formula, symmetry, system, experiment, method, remark, highest Γ-point phonon frequency [cm⁻¹]
rock salt YN, Fm-3m, ε_biax = +1% in the (001) plane, -, DFT-r2SCAN, without LO-TO splitting, 230
Ag1 Au2 In2 Sn3, P-4m2, -, -, SevenNet-l3i5 (machine-learned potential), without LO-TO splitting, 107
InAlWO6, P-31c, +3% biaxial strain in the (0001) plane, -, DFT-PBEsol, without LO-TO splitting, 779
Cu1 La1 Y2, P4mm, -, -, DFT-HSE06, without LO-TO splitting, 132
B1 Co3 Ti1, Pm-3m, -, -, MACE-MPA-0 (machine-learned potential), without LO-TO splitting, 706
In3 Sb1 Te4 Zn1, P1, -, -, PET-OMat-S+D3(BJ) (machine-learned potential), without LO-TO splitting, 188
Zr3RhSi3Ge2, P-62m, -, -, PET-MAD-S 1.6 (machine-learned potential), without LO-TO splitting, 287
Au3 Pd2, Immm, -, -, SevenNet-0 (machine-learned potential), without LO-TO splitting, 131
CaMg2Se3, Immm, -, -, DFT-r2SCAN, without LO-TO splitting, 249
Ru1 Se1 Te1, Pmn21, -, -, DFT-PBEsol, without LO-TO splitting, 261
WReS3Se, P3m1, -, -, r2SCAN+D3(BJ), without LO-TO splitting, 436
Mg5 S3 Se1 Te1, Imm2, +6.75% shear deformation between [100] and [010], -, DFT-PBEsol, without LO-TO splitting, 370
Cl5 F3 Pd2, Cm, ε_biax = -1.2% in the (001) plane, -, DFT-r2SCAN, without LO-TO splitting, 624
thortveitite-type Sc2Ge2O7, C2/m, ε_biax = -3% in the (100) plane, -, DFT-r2SCAN, without LO-TO splitting, 1036
LaPt2Sn2, I4/mmm, -, -, DFT-PBEsol, without LO-TO splitting, 196
Ca2 F8 Sn1, C2/m, +1.5% shear deformation between [010] and [001], -, DFT-r2SCAN, without LO-TO splitting, 626
In6AlSb7, R3m, -, -, DFT-PBEsol, without LO-TO splitting, 302
Ag7 Pd1, Fm-3m, -, -, PET-OMAD-S (machine-learned potential), without LO-TO splitting, 187
Te, P41, -, "Te (trigonal, P3121): highest zone-centre phonon = 140 cm⁻¹ (300 K, Raman scattering)", r2SCAN+D3(BJ), without LO-TO splitting, 166
BaCa4Te5, C2/m, -1.5% biaxial strain in the (001) plane, -, DFT-r2SCAN, without LO-TO splitting, 201
SrLi2O2, I41/amd, -, -, BEEF-vdW, without LO-TO splitting, 775
V5Pd, P4/mmm, on the lattice of Ti5Pd, -, DFT-HSE06, without LO-TO splitting, 289
Se2 Te4 W3, P-6m2, [0001] axis strained uniaxially by -1.6%, -, r2SCAN+rVV10, without LO-TO splitting, 293
alpha-BiB3O6, C2, -, "highest zone-centre phonon = 1484 cm⁻¹ (single crystal, 300 K, polarized infrared reflectivity)", PET-OMAD-S (machine-learned potential), without LO-TO splitting, 1450
B6 Mo2 Ti3 W1, C2, -, -, DFT-r2SCAN, without LO-TO splitting, 723
Na2Al2OSe3, C2, -, -, MACE-MPA-0+D3(BJ) (machine-learned potential), without LO-TO splitting, 756
Ca2 Ga1 O6 Pt1, R-3, -, -, DFT-r2SCAN, without LO-TO splitting, 743
GaAl3SbAs3, P3m1, -, -, DFT-PBEsol, without LO-TO splitting, 368
SnHg2Cd2S5, Imm2, -, -, DFT-r2SCAN, without LO-TO splitting, 276
antiperovskite Ce3InN, -, -, -, MACE-MPA-0 (machine-learned potential), without LO-TO splitting, 297
Au3CuCl4, I-42m, on the lattice of Ag3CuCl4, -, DFT-r2SCAN, without LO-TO splitting, 229
B4 Mo1, P63/mmc, -, -, DFT-PBEsol, without LO-TO splitting, 931